Simulation summary

Mn₆CuAl (space group P4/mmm, no. 123) by GGA-PBEsol (remark: doubtful) → net magnetic moment μ 0.85 Bohr magnetons per atom
FeMnF₄ (space group Cmmm, no. 65) by GGA-PBE → net magnetic moment μ 0.17 Bohr magnetons per atom
TiOHCl (space group Pmm2, no. 25), -0.8% biaxial strain in the (001) plane by GGA-PBEsol → net magnetic moment μ 0.24 Bohr magnetons per atom
Eu2YGe3Si2 (space group Fdd2) by PBE+U → net magnetic moment μ 0.00 Bohr magnetons per atom
Sr₂TiFeO₆ (space group Fm-3m, no. 225) by AM05 → net magnetic moment μ 0.20 Bohr magnetons per atom
Ca₃Mn₂O₈ (space group R-3m, no. 166) by r²SCAN → net magnetic moment μ 0.31 Bohr magnetons per atom
Co₃PdB₂ (space group Fmm2, no. 42), -3% uniaxial strain along [001] by RPBE → net magnetic moment μ 0.53 Bohr magnetons per atom
MgFeMo₂O₈ (space group C2/m, no. 12) by PBE+U → net magnetic moment μ 0.33 Bohr magnetons per atom
Ni6PbO8 (space group I4/m) by PBE+U → net magnetic moment μ 0.00 Bohr magnetons per atom
Mn3SSe2 (space group C2/m) by LAK → net magnetic moment μ 0.00 Bohr magnetons per atom
Co₃Pd₃In₂Sn₂ (space group Pmm2, no. 25), on the lattice of Co3Pd3In2Bi2 by r²SCAN → net magnetic moment μ 0.45 Bohr magnetons per atom
Gd₃Cu₃Sb₄ (space group I-43d, no. 220) by PBE+U → net magnetic moment μ 0.00 Bohr magnetons per atom
Mn₂InAsO₆ (space group Cmcm, no. 63) by r²SCAN → net magnetic moment μ 0.00 Bohr magnetons per atom
Fe₃Co (space group Cmmm, no. 65), -3% uniaxial strain along [010] by GGA-PBE → net magnetic moment μ 2.28 Bohr magnetons per atom; vs lab value: unstrained Fe3Co (phase not stated): saturation moment per atom = 2.5 μB (approximate peak value of Fe-Co alloys near this composition)
samarium(III) sulfide (space group Pnma, no. 62) by HSEsol → net magnetic moment μ 2.00 Bohr magnetons per atom
Fe₈Co₅Ni₃ (space group P2/m, no. 10) by GGA-PBEsol → net magnetic moment μ 2.04 Bohr magnetons per atom
Zr2VRu3Si3 (space group Amm2), +2.4% biaxial strain in the (001) plane by GGA-PBE → net magnetic moment μ 0.13 Bohr magnetons per atom
HoOs₂Pb₂ (space group I4/mmm, no. 139) by GGA-PBEsol → net magnetic moment μ 0.71 Bohr magnetons per atom
Fe₂AsI, isolated sheet, +1% uniaxial strain in its plane, at right angles to a shortest lattice vector, other dimensions held by HSE → net magnetic moment μ 1.64 Bohr magnetons per atom
hübnerite (manganese tungstate), +4.5% biaxial strain in the (100) plane by GGA-PBE → net magnetic moment μ 0.83 Bohr magnetons per atom
CrTaO4 (space group Cmmm), -3% biaxial strain in the (001) plane, other dimensions held by GGA-PBEsol → net magnetic moment μ 0.50 Bohr magnetons per atom
NiPd (space group R-3m, no. 166) by PW91 → net magnetic moment μ 0.50 Bohr magnetons per atom
ScFe₂ (space group Fd-3m, no. 227) by GGA-PBEsol → net magnetic moment μ 0.84 Bohr magnetons per atom; vs lab value: ScFe2 (P63/mmc): saturation moment per atom = 0.7733 μB (powder, 4 K, magnetometry)
Y₂ZrNi₄Si₆ (space group I4/mmm, no. 139) by GGA-PBE → net magnetic moment μ 0.00 Bohr magnetons per atom